First-principles data

crystal & symmetry & theory & remark & bulk modulus K [GPa] & expt. \\
\hline
rhombohedral IrNi$_2$Si$_4$ & R$\bar{3}$m & DFT (PBEsol) & - & 179 & - \\
orthorhombic Sr$_2$Rh$_2$Pd & Immm & PET-OMat-S (machine-learned potential) & - & 72 & - \\
RbGeBi & P63mc & SevenNet-0 (machine-learned potential) & - & 16 & - \\
ZnWN2 & P63/mmc & DFT (PBEsol) & - & 286 & - \\
orthorhombic Ru$_6$Ag$_6$CuNi$_3$ & Fmm2 & SevenNet-l3i5 (machine-learned potential) & - & 162 & - \\
Cd2HgS3 & P3m1 & DFT (LDA) & - & 65 & - \\
orthorhombic Ag$_2$Te & Cmcm & hybrid DFT (HSE06) & doubtful: it relaxed to a cell whose proportions differ from the given one's by over 8% & 20 & Ag2Te (monoclinic beta-Ag2Te, P21/c): bulk modulus 66.48 GPa (powder, 300 K, high-pressure XRD) \\
tetragonal HfZrAg & I4mm & DFT (PBEsol) & - & 119 & - \\
tetragonal CaCo$_2$Si$_2$ & I4/mmm & DFT (PBEsol) & - & 124 & - \\
Mo3Ru4Co & Cmm2 & DFT (r2SCAN) & - & 289 & - \\
trigonal Ta$_4$V$_5$ & P$\bar{3}$m1 & hybrid DFT (HSE06) & doubtful: it relaxed to a cell whose proportions differ from the given one's by over 8% & 199 & - \\
tetragonal BaAuZn$_2$Ga & I4mm & DFT (r2SCAN) & - & 60 & - \\
monoclinic CdPb$_2$SnS$_4$ & C2/m & DFT (r2SCAN) & - & 60 & - \\
orthorhombic Ag$_2$Co$_5$Cu & Cmmm & EAM (force field) & - & 150 & - \\
tetragonal UBi$_2$ & P4/nmm & MACE-MPA-0 (machine-learned potential) & not the ground state & 63 & - \\
TiNi6Pb & P4/mmm & hybrid DFT (HSE06) & - & 181 & - \\